Calculated properties

Formula; Space group; Functional; Result; experiment
VFe4Au; F-43m; r2SCAN; "states at the Fermi level per eV per atom of its element (V 3d) 0.64; states at the Fermi level per eV per atom of its element (Fe 3d) 0.68; states at the Fermi level per eV per atom of its element (Au 5d) 0.14"; -
Mg3GaN; Pm-3m; r2SCAN; "shear modulus 59.3 GPa; Young's modulus 143 GPa; Poisson ratio 0.21; density 3.37 g/cm³; hydrostatic bulk modulus 81.0 GPa; universal anisotropy index 0.25"; -
C14 Laves phase ScTc2; P63/mmc; r2SCAN; energy of formation -0.33 eV/atom; -
Ca3Ni6Pd2Pt; R-3m; r2SCAN; net moment 0.24 μB/atom; -
LaIr2SnGe; P4/nmm; r2SCAN; "elastic constant (C11) 201 GPa; elastic constant (C12) 116 GPa; elastic constant (C13) 116 GPa; elastic constant (C33) 213 GPa; elastic constant (C44) 44.8 GPa; elastic constant (C66) 25.6 GPa"; -
GdCuW2O8; P-1; r2SCAN; volume 12.6 Å³/atom; volume 12.63 Å³/atom (diffraction)
YMoN3; Cmcm; r2SCAN; "electron density of states mass 2.3 m_e; effective density of conduction states at 300 K 8.9e+19 per cm³; distance to the next conduction band 0.83 eV; hole mass 0.94 m_e; hole density of states mass 1.8 m_e; effective density of valence states at 300 K 6.1e+19 per cm³"; -
PuAs; Fm-3m; r2SCAN+rVV10; "permittivity at 633 nm (ε1) 7.7; permittivity at 633 nm (ε2) 8.7"; -